Task: estimate the DFT-HSE06 result for Cs6Tl2Pb7 (space group P1).
Answer: calculated E_gap 0.8 eV

Task: estimate the DFT-HSE06 result for BaThF6 (space group P-6m2).
Answer: calculated E_gap 7.7 eV

Task: estimate the rev-vdW-DF2 result for Cu3Te2 (space group R-3m).
Answer: calculated E_gap 0.0 eV

In the lab, LaSe2 (P21/c) shows a band gap of 1.06 eV (film, optical transmission).
Task: estimate the G0W0 with spin-orbit coupling result for LaSe2 (space group P2_1/c).
Answer: calculated E_gap 0.8 eV